Computed values

compound; symmetry; case; method; remark; result; experiment
BaO6Br2; C2/c; neutral bromine vacancy, 36-atom supercell; r2SCAN+rVV10; doubtful: it relaxed to a cell whose proportions differ from the given one's by over 8%; "net spin magnetisation per cell 1 Bohr magnetons; largest single-site spin moment (m_max) 0.335 Bohr magnetons"; -
CuIrS2; P2_1/m; iridium-site platinum, substitution level 1/8; TM; doubtful: it includes the strain energy of another functional's geometry; substitution energy E_sub 0.6 eV; -
La7Bi2SbN2; I4/mmm; Fe substituting for Bi, 1 in 4; GGA-PBEsol; -; "density of states N(E) averaged over approximately EF ± 0.4 eV 0.811 states/eV per atom; spin polarization P close to the Fermi level -11.23 %; net spin magnetisation per cell 2.022 Bohr magnetons; largest single-site spin moment (m_max) 2.548 Bohr magnetons"; -
Nb2CP MAX phase; -; neutral phosphorus vacancy, supercell size: 32 atoms, reference: pure elements; PET-OMat-S (machine-learned potential); -; E_form 1.9 eV; -
Sr2Ca2Bi2S; I4/mmm; (100) surface, 10.3 Å film; r²SCAN; -; "mean nearest-neighbour (NN) spacing 2.951 angstrom; film thickness measured between the outermost atomic centers 8.730 angstrom; shortest interatomic contact 2.617 angstrom"; -
RbSO4F; P-1; sulfur-site phosphorus, 16.7% P-doped; GGA-PBEsol; -; "net spin magnetisation per cell 1 Bohr magnetons; largest single-site spin moment (m_max) 0.300 Bohr magnetons"; -
Fe2PtNi; R-3m; -; EAM (force field); -; "Hill shear modulus 42.69 GPa; polycrystalline Young's modulus (Hill) 117.5 GPa; elastic tensor component C11 258.7 GPa; elastic tensor component C12 130.2 GPa; elastic tensor component C13 96.60 GPa; elastic tensor component C33 267.2 GPa"; -
GeSb2Te4; R3m; Cu substituting for Ge, 1 in 4; HSE06; doubtful: it includes the strain energy of another functional's geometry; substitution energy E_sub 0.3 eV; -
Sn5Ge9Si2; Cm; neutral Sn-on-Ge antisite (site 7 of 9), 48-atom cell, from the pure elements; HSE06; doubtful: it includes the strain energy of another functional's geometry; E_form 0.0 eV; -
Ti2Se3; R-3c; -; PET-OMAD-S (machine-learned potential); -; volume 20 Å³ per atom; -
Bi2CuO4; P4/ncc; Sb substituting for Bi, 1 in 8; r2SCANh; not the ground state; "calculated largest Eg near the Fermi energy 1.976 eV; calculated occupied-unoccupied gap 1.976 eV; net spin magnetisation per cell 4 Bohr magnetons; largest single-site spin moment (m_max) 0.689 Bohr magnetons"; undoped Bi2CuO4 (JCPDS 84-1969 phase, P4/ncc): band gap 1.72 eV (powder, UV-vis diffuse reflectance)
Ti4NbMo3C4; R3m; neutral C vacancy (next to 2 Mo, 1 Nb and 3 Ti), 24-atom cell, from the pure elements; PET-OMat-S (machine-learned potential); -; E_form 2.2 eV; -
In3Al4N7; Imm2; -; r²SCAN; -; "unit-cell parameter a 3.258 angstrom; unit-cell parameter b 23.46 angstrom; c lattice constant 4.544 angstrom"; -
ordered GaAs0.8Sb0.2; I-4; (100) surface, 18.2 Å thick film; LDA; -; calculated VBM–CBM gap 0.9 eV; -
TaCu; P4/nmm; (001) surface, 15.1 Å thick film; HSE06; doubtful: it includes the strain energy of another functional's geometry; surface energy 3.6 J m-2; -
Sc2S; P4/nmm; neutral Sc vacancy (5-fold site), 24-atom cell, S-rich; MACE-MPA-0 (machine-learned potential); -; E_form -0.1 eV; -
stibnite Sb2S3; -; antimony-site cobalt (5-fold site), substitution level 1/16; r2SCAN+rVV10; -; "unit-cell parameter a 11.46 angstrom; unit-cell parameter b 3.801 angstrom; c lattice constant 11.20 angstrom; mean distance between the dopant and its 5 nearest neighbours 2.266 angstrom; relative change in mean atomic volume -1.127 %"; -
Cd2Mg3ZnO6; Cm; -; GGA-PBEsol; -; volume 13 Å³ per atom; -
EuHfS3; Pnma; (100) surface, 14.1 Å film; HISS; -; largest single-site spin moment (m_max) 6.921 Bohr magnetons; -
Zr3CuAl3Ge2; P-62m; neutral Al-on-Ge antisite, 27-atom cell, from the pure elements; LDA; doubtful: it includes the strain energy of another functional's geometry; E_form 0.7 eV; -
Hf5IrNi2; Fmmm; neutral Ni-on-Hf antisite (15-fold site), 32-atom cell, from the pure elements; PET-OMat-S (machine-learned potential); -; E_form 0.7 eV; -
SrMg2Rh; R3m; magnesium-site cadmium (site 1 of 2), substitution level 1/16; GGA-PBEsol; -; density of states N(E) averaged over approximately EF ± 0.4 eV 0.493 states/eV per atom; -
Cs2TeCl4Br2; I4/mmm; -; GGA-PBEsol; -; "elastic tensor component C13 7.86 GPa; elastic tensor component C33 16.44 GPa; elastic tensor component C44 7.28 GPa; Poisson's ratio (Voigt–Reuss–Hill average) 0.262; longitudinal sound velocity vl (polycrystalline) 2.221 km/s; transverse sound velocity vt of the polycrystalline aggregate 1.261 km/s"; -
Pt2Ni3CuAl6; Cm; platinum-site silver (next to 8 Al, 1 Cu, 4 Ni and 1 Pt), substitution level 1/6; r²SCAN; -; density of states N(E) averaged over approximately EF ± 0.4 eV 0.285 states/eV per atom; -